Calculated properties

Q: What does HSE06+D3 give for SnBiSe3 (R-3) ((0001) biaxial strain, ε∥ = +1.6%, ε⊥ = 0)?
A: The nearest-neighbor distance averaged over all atoms is 2.641 Å, the d_min(Bi–first shell) is 2.967 Å and the longest Bi–X distance (X = first-shell neighbor) is 3.022 Å.

Q: What does HSE06 give for TlVF8 (Amm2) (under uniaxial strain of +2% in the [001] direction)?
A: The average electron effective mass is 0.55 m₀.

Q: What does rev-vdW-DF2 give for Mg2NCl (P-6m2)?
A: The volume is 18.5 Å3/atom.

Q: What does r2SCAN give for InYSe2 (C2/c)?
A: The D_calc is 5.714 g/cm^3, the nearest-neighbor distance averaged over all atoms is 3.052 Å, the lattice parameter a is 15.87 Å, the b-axis lattice constant is 3.627 Å, the cell length c is 7.302 Å and the conventional-cell β is 90.01 °.

Task: estimate the HSE06+D3 result for Ga7AlS8 (P3m1) (ε_biax = +2% in the (0001) plane).
Answer: theoretical E_gap 2.16 eV

Q: What does PBEsol+DMFT give for Mn2GeI6 (C2/m)?
A: The theoretical E_gap is 2.89 eV.

Q: What does r2SCAN give for Cs2NaRhF6 (Fm-3m)?
A: The median energy of optical transitions is 13.05 eV.

Q: What does SCAN give for KAgO2 (Pmmm) (ε_biax = -3% in the (001) plane)?
A: The average electron effective mass is 0.74 m₀.

Task: estimate the HSE06 result for Sr6In2O (Fm-3m) (+1% uniaxial deformation along [111], cell otherwise fixed).
Answer: theoretical E_gap 0.00 eV

Task: estimate the PET-MAD-S 1.6 (machine-learned potential) result for Be8HfSc3 (Fmmm).
Answer: enthalpy of formation -0.06 eV/atom

Q: What does r2SCAN give for Cr2Cu3Ge (P63/mmc) (remark: not the ground state)?
A: The R at 589 nm is 57.98 %, the RI at 589 nm is 2.459, the imaginary part of the refractive index at 589 nm is 3.383, the RI at 193 nm is 1.431 and the imaginary part of the refractive index at 193 nm is 1.821.

Task: estimate the r2SCAN+rVV10 result for C4H10F4GeS2 (P21/c) (under 1.5 GPa pressure) (remark: doubtful).
Answer: average electron effective mass 3.28 m₀

Q: What does PET-OMat-S (machine-learned potential) give for Sr2ZnGeN (P21/m)?
A: The bulk modulus is 45 GPa.

Task: estimate the rVV10 result for Hf4Ta4TeSe3 (I4mm).
Answer: enthalpy of formation -0.61 eV/atom

Task: estimate the PET-OMat-S (machine-learned potential) result for Mg4Sn3 (Immm) (under 0.5 GPa pressure).
Answer: volume 23.5 Å3/atom

Q: What does optPBE-vdW give for SnGe3 (R3m) (under 0.5 GPa pressure)?
A: The theoretical E_gap is 0.00 eV.

Task: estimate the PBEsol result for In3GaP2Sb2 (Pm).
Answer: enthalpy of formation -0.06 eV/atom

Q: What does HISS give for Ga2Al2NAs3 (P3m1)?
A: The theoretical min. direct gap is 0.266 eV.

Q: What does r2SCAN give for ZnWO4 (P2/c)?
A: The volume is 11.0 Å3/atom.
As measured, it has a volume of 11.07 Å³/atom (293 K, diffraction).

Task: estimate the r2SCAN+SOC result for MgMoF6 (Fm-3m).
Answer: mean density of states in a window of roughly ±0.2 eV centred on EF 0.745 states/eV per atom, largest local spin magnetic moment μ_spin 1.738 Bohr magnetons and maximum absolute site-resolved orbital moment m_orb 0.326 Bohr magnetons

Task: estimate the PET-OMat-S (machine-learned potential) result for Cu3GaTe4 (I-42m) (remark: without LO-TO splitting).
Answer: ω_max(Γ) 184 cm⁻¹

Task: estimate the rVV10 result for C2H9N4O4As (Cc) (under 1 GPa pressure).
Answer: theoretical min. direct gap 4.470 eV

Task: estimate the SOGGA result for In2SnGeS4 (P2/m).
Answer: enthalpy of formation -0.37 eV/atom

Q: What does r2SCAN give for Sc2Te3 (scandium sesquitelluride) (Fddd) (ε_biax = +1.5% in the (100) plane)?
A: The energy relative to the unstrained structure is 3.203 meV per atom and the half-trace of the in-plane stress tensor (compression negative) is 1.153 GPa.

Task: estimate the LDA result for MgMnF6 (Fm-3m) (↑↓↑↓ spin order).
Answer: largest local spin magnetic moment μ_spin 2.563 Bohr magnetons and energy difference ΔE with respect to the FM-initialised solution -6.351 meV per Mn atom

Q: What does PBEsol give for Pb2Hf2ZrO8 (C2/m) (under 5 GPa pressure)?
A: The harmonic average of the effective mass of holes over crystal directions is 0.744 m₀ and the median energy of optical transitions is 6.950 eV.

Task: estimate the DD-RSH-CAM result for PbMoO4 (I41/a) (at 16 GPa).
Answer: theoretical E_gap 3.13 eV

Task: estimate the HSEsol result for VRu2Zn (Fm-3m).
Answer: bulk modulus 276 GPa

Q: What does HSE06+D3 give for C14H8Fe2N6O4S4 (P-1) (under 2 GPa pressure)?
A: The volume is 11.6 Å3/atom.
When C14H8Fe2N6O4S4 (P-1) at ambient pressure is measured, the volume is 12.81 Å³/atom (273 K, diffraction).

Q: What does LDA give for SnGe4S3Te2 (R3m) (ε_biax = +2.4% in the (0001) plane)?
A: The energy relative to the unstrained structure is 8.339 meV per atom and the half-trace of the in-plane stress tensor (compression negative) is 2.384 GPa.

Q: What does r2SCAN give for CsB3S5 (P1) (under uniaxial strain of -3% in the [100] direction)?
A: The theoretical E_gap is 2.79 eV.

Task: estimate the PET-OMat-S (machine-learned potential) result for WNi8 (I4/mmm).
Answer: volume 11.2 Å3/atom